First-principles data

When LiAg3TiSe3S (space group R3m, No. 160) is calculated with PBEsol+DMFT, the largest long-lived d-shell local moment in the paramagnetic state is 0.057 μB and the largest unscreened (instantaneous) d-shell local moment is 1.527 μB.

When TaNi5 (space group Cmmm) (-2.25% biaxial strain in the (001) plane) is calculated with r2SCAN (remark: without LO-TO splitting), the highest phonon wavenumber at q = 0 (without LO–TO splitting) is 291 cm-1.

When Mg4P6N12S (space group I-43m) is calculated with r2SCAN (remark: without LO-TO splitting), the highest phonon wavenumber at q = 0 (without LO–TO splitting) is 1165 cm-1.

We ran PBEsol on CsKRb2Li4Te4 (space group I4mm) and found that its εs is 8.8.

We ran LDA (VWN) on BaPdNiGa (space group R3m, No. 160) and found that its calculated electronic band gap is 0.00 eV.

When Ga3B2P3Sb2 (space group R3m, No. 160) ((0001)-plane biaxial strain: +1%) is calculated with PET-OMAD-S (machine-learned potential), the average volume per atom is 19.4 Å³/atom.

When Au2CdSiS3Te (space group Cm) is calculated with M06, the calculated electronic band gap is 1.52 eV.

We ran PBEsol on TiRe3S5Te3 (space group P3m1, No. 156) and found that its N(E) within ~0.4 eV of EF is 0.805 states/eV per atom.

When Pt2AgAu (space group P2/m, No. 10) ((001)-plane biaxial strain: +2%) is calculated with HISS, the calculated electronic band gap is 0.00 eV.

We ran PBEsol on Sr2PbGeO4 (space group Pmm2, No. 25) (remark: doubtful) and found that its εs is 9.2.

When Zn3SSe2 (space group Immm, No. 71) is calculated with HSE06, the calculated electronic band gap is 0.00 eV.

We ran SevenNet-0 (machine-learned potential) on Ag3In2GaTe6 (space group C2, No. 5) and found that its transverse elastic wave velocity in the polycrystal is 1.329 km s⁻¹ and its Debye temperature derived from elastic moduli is 137.7 K.

We ran HSE06 on In3Al2PAs4 (space group R3m, No. 160) and found that its calculated electronic band gap is 1.22 eV.

We ran r2SCAN0 on RbLiWO4 (space group I-4, No. 82) (under uniaxial strain of -3.6% in the [001] direction) and found that its calculated electronic band gap is 7.71 eV.

We ran r2SCAN on Co3CuAl2 (space group P4mm, No. 99) ((001) biaxial strain, ε∥ = +3%, ε⊥ = 0) and found that its lowest optical phonon frequency at Γ (imaginary shown as negative) is 126.8 cm-1.

We ran WC on TaCu3 (space group Pm-3m, No. 221) (with the lattice vectors of VCu3) and found that its N(E) within ~0.2 eV of EF is 1.439 states/eV per atom and its average Fermi velocity is 2.462 10⁵ m/s.

When Y2TeH4 (space group R-3m, No. 166) is calculated with r2SCAN (remark: doubtful), the conduction-band effective mass is 0.61 m_0.

We ran LDA on SrCaAuP (space group F-43m, No. 216) and found that its average volume per atom is 22.9 Å³/atom.

We ran HSE06 on WAuNi2 (space group I-4m2, No. 119) and found that its ΔHf is 0.34 eV/atom.

We ran PBEsol on OsSi2 (space group Fm-3m) (on the lattice of FeSi2) and found that its N(E) within ~0.2 eV of EF is 0.521 states/eV per atom and its average Fermi velocity is 7.542 10⁵ m/s.

When ZnHfS2O (space group Cc, No. 9) is calculated with r2SCAN+D3(BJ)-ATM, the ΔHf is -1.88 eV/atom.

We ran HSE06 on SrYRu2Ge2 (space group P4mm, No. 99) (remark: doubtful: it includes the strain energy of another functional's geometry) and found that its ΔHf is -0.67 eV/atom.

When ReIr5 (space group Cmmm, No. 65) ((001)-plane biaxial strain: -1.5%) is calculated with r2SCAN, the average volume per atom is 14.0 Å³/atom.

We ran HSE06 on Co7Al2 (space group P-3m1, No. 164) and found that its total magnetic moment per atom is 1.43 μ_B/atom.

Experiment gives Bi2Te3 (R-3m) a volume of 33.87 Å³/atom (diffraction). When alpha-Bi2Te3 is calculated with GFN1-xTB (tight binding), the average volume per atom is 30.2 Å³/atom.

We ran HISS on Nb2PtAu (space group Cmmm) and found that its calculated electronic band gap is 0.00 eV.

When Zr2WV3 (space group R-3m, No. 166) (with the lattice vectors of Zr2WMo3) is calculated with LDA, the N(E) within ~0.2 eV of EF is 1.947 states/eV per atom.

When RhSc2AlS6 (space group R-3, No. 148) is calculated with HSE06, the orientationally averaged effective hole mass (harmonic average) is 0.665 m_0 and the RhAl3S6–RhSc3S6 mixing energy (R-3 endmembers as reference) is 38.77 meV per atom.

When ScGa5N6 (space group P-4m2, No. 115) is calculated with PBEsol, the Debye temperature derived from elastic moduli is 545.2 K.

In the lab, unstrained Mg2Si (Fm-3m) shows a volume of 21.34 Å³/atom (diffraction). We ran r2SCAN on Mg2Si (space group Fm-3m, No. 225) ((110)-plane biaxial strain: +2%) and found that its average volume per atom is 21.8 Å³/atom.

When TiW5Al2C4 (space group P3m1, No. 156) is calculated with HSE06, the N(E) within ~0.4 eV of EF is 0.485 states/eV per atom.

We ran HSE06 on Na2AcYS4 (space group P2/m, No. 10) (under 3 GPa) and found that its calculated smallest direct gap is 3.316 eV.